{"compound": "CdGa2SnO6", "space_group": "No. 187", "method": "DFT (r2SCAN)", "formation energy from the elements [eV per atom]": -1.36}
{"compound": "O3-KCrS2", "system": "ferromagnetic order", "measured": "KCrS2 (R-3m): ordered moment = 3.04 μB (powder, for Cr, neutron diffraction)", "method": "DFT (r2SCAN)", "largest local magnetic moment (spin contribution) [μ_B]": 3.097}
{"compound": "Ga7N2P3As2", "space_group": "No. 44", "method": "PET-OMat-S (machine-learned potential)", "lowest ω_opt(Γ) (< 0 if imaginary) [cm-1]": 53.87}
{"compound": "NbPt3S4Se4", "space_group": "No. 10", "method": "rVV10", "Nb-site bond length averaged over the 6 nearest neighbours [Å]": 2.632}
{"compound": "L12 Pt3Zn", "method": "RPBE", "remark": "doubtful", "DOS within ~0.2 eV of E_F [states/eV per atom]": 0.828}
{"compound": "MgZnNBr", "space_group": "No. 160", "system": "under 0.5 GPa pressure", "method": "RPBE+D3", "m_e* [m₀]": 0.15}
{"compound": "B1 LaAs", "system": "ε_[111] = -0.5%, uniaxial", "measured": "unstrained LaAs (Fm-3m): volume = 28.72 Å³/atom (diffraction)", "method": "PET-OMAD-S (machine-learned potential)", "cell volume per atom [Å3/atom]": 28.9}
{"compound": "Pb2SnTiO6", "space_group": "No. 160", "system": "-1% biaxial strain parallel to (0001)", "method": "DFT (PBE)", "calculated bandgap [eV]": 2.61}
{"compound": "YCo4Si", "space_group": "No. 187", "method": "PBE+D2", "calculated bandgap [eV]": 0.00}
{"compound": "wurtzite CdSe", "space_group": "P63mc", "system": "-2.4% biaxial strain in the (0001) plane", "measured": "unstrained CdSe (wurtzite, P63mc): electron mass = 0.13 m_e (300 K)", "method": "LDA (VWN)", "remark": "doubtful: the gap is so narrow that the bands may be inverted", "m_e* [m₀]": 0.03}
{"compound": "AgIn3", "space_group": "No. 65", "method": "DFT (r2SCAN)", "formation energy from the elements [eV per atom]": 0.05}
{"compound": "NbWAl6", "space_group": "P4/mmm", "system": "at 16 GPa", "method": "DFT (PBEsol)", "lowest ω_opt(Γ) (< 0 if imaginary) [cm-1]": 141.0}
{"compound": "Eu3Ir4Pb4", "space_group": "No. 217", "method": "PBE+U", "formation energy from the elements [eV per atom]": -0.17}
{"compound": "β-Sn", "method": "DFT (PBEsol)", "lowest ω_opt(Γ) (< 0 if imaginary) [cm-1]": 42.14}
{"compound": "RhCuAl3", "space_group": "No. 164", "method": "SevenNet-l3i5 (machine-learned potential)", "lowest ω_opt(Γ) (< 0 if imaginary) [cm-1]": 61.41}
{"compound": "K2PdC2", "space_group": "No. 164", "system": "ε_[0001] = -1.2%, uniaxial", "measured": "unstrained K2PdC2 (P-3m1): highest zone-centre phonon = 1850 cm⁻¹ (powder, Raman)", "method": "DFT (PBE)", "remark": "without LO-TO splitting", "highest-frequency Γ mode without LO–TO splitting [cm-1]": 1868}